compound & space group & system & method & result & lab value \\
\hline
rock salt SrSe & Fm-3m, cubic & - & r²SCAN+D4 & isotropic shear modulus 30.5 GPa; isotropic Young's modulus 74.9 GPa; orientation-averaged Poisson's ratio 0.227; single-crystal elastic constant C11 107 GPa; single-crystal elastic constant C12 15.2 GPa; single-crystal elastic constant C13 15.2 GPa & - \\
Be3Al2Si6O18 & P6/mcc, hexagonal & - & HSE06+D3 & calculated band-gap energy 7.29 eV & band gap 8.9 eV (single crystal, 300 K, estimate from VUV reflection and luminescence excitation spectra) \\
hexagonal CrSi2 & - & - & DFT-r2SCAN & crystal cohesive energy 4.52 eV/atom & - \\
BaY2CuO5 & Pnma & - & PBE0 & calculated band-gap energy 4.57 eV & - \\
β-NbPt3 & - & - & MS2 & average volume per atom 15.3 A^3/atom & volume 15.35 Å³/atom (diffraction) \\
rock-salt CsF & Fm-3m & - & DFT-r2SCAN & a-axis length 6.029 angstrom & a = 6.01 Å (rock-salt, 298 K) \\
Mn3Al2Si3O12 & Ia-3d, cubic & - & r²SCANh & isotropic shear modulus 97.1 GPa; isotropic Young's modulus 248 GPa; orientation-averaged Poisson's ratio 0.275; single-crystal elastic constant C11 317 GPa; single-crystal elastic constant C12 117 GPa; single-crystal elastic constant C13 117 GPa & shear modulus 96.3 GPa (spessartite, garnet, single crystal, 298 K, 95 mol% spessartite), Poisson's ratio 0.274 (garnet, single crystal, 298 K, Hill average of single-crystal constants, resonance), C11 309.5 GPa (spessartite, garnet, single crystal, 298 K, 95 mol% spessartite), C12 113.5 GPa (spessartite, garnet, single crystal, 298 K, 95 mol% spessartite) \\
defect chalcopyrite ZnGa2Se4 & - & - & r²SCANh & calculated lowest direct bandgap 2.63 eV & band gap 2.2 eV (defect chalcopyrite, 298 K, approximate) \\
Li2PbGeS4 & I-42m, tetragonal & based on the r2SCAN crystal structure & LC-ωPBE & calculated lowest direct bandgap 7.62 eV & - \\
Cu2SnS3 & Cc & - & r²SCAN+D3 & heat of formation -0.41 eV/atom & formation enthalpy -264 kJ/mol, or -0.456 eV per atom (from its formation enthalpy from sulphides) \\
In4(P2S6)3 & P21/c & - & vdW-DF2 & heat of formation -0.36 eV/atom & - \\
cubic RbBH4 & F-43m, cubic & - & r²SCAN+D3 & a-axis length 6.865 angstrom & - \\
La4InSbS9 & P4_12_12, tetragonal & - & r²SCAN+D3 & heat of formation -1.91 eV/atom & - \\
tetragonal CsAuCl3 perovskite & I4/mmm, tetragonal & - & B3LYP & calculated lowest direct bandgap 2.25 eV & - \\
orthorhombic YF3 & Pnma, orthorhombic & - & BEEF-vdW, with its ensemble's spread & heat of formation -4.26 eV/atom & formation enthalpy -1720.8 kJ/mol \\
erbium chloride ErCl3 & C2/m, monoclinic & - & BEEF-vdW & average volume per atom 31.9 A^3/atom & - \\
orthorhombic ZnGeN2 & Pna21 & - & r²SCAN0 & calculated lowest direct bandgap 4.40 eV & band gap 3.4 eV (vapor-liquid-solid grown, photoluminescence) \\
wüstite (FeO) & - & - & vdW-DF-cx & heat of formation -0.98 eV/atom & formation enthalpy -64.3 kcal/mol (291 K) \\
c-Zr3N4 & I-43d, cubic & - & revPBE+D3 & a-axis length 6.697 angstrom & a = 6.74 Å (cubic (c-Zr3N4)) \\
KIO4 & I41/a & - & r²SCAN+D3 & heat of formation -0.79 eV/atom & formation enthalpy -467.23 kJ/mol (298 K) \\
RbTiO(PO4) & Pna21 & - & rev-vdW-DF2 & bulk elastic modulus 85 GPa & - \\
jacobsite (MnFe2O4) & - & structure from r2SCAN with a Hubbard U correction & G0W0 from r²SCAN+U & calculated lowest direct bandgap 1.81 eV & - \\
Hg7InS6Cl5 & P-1, triclinic & - & optB88-vdW & average volume per atom 26.1 A^3/atom & volume 25.02 Å³/atom (293 K, diffraction) \\
low-temperature GeS2 & Fdd2, orthorhombic & - & SCAN & average volume per atom 26.4 A^3/atom & volume 24.82 Å³/atom (diffraction) \\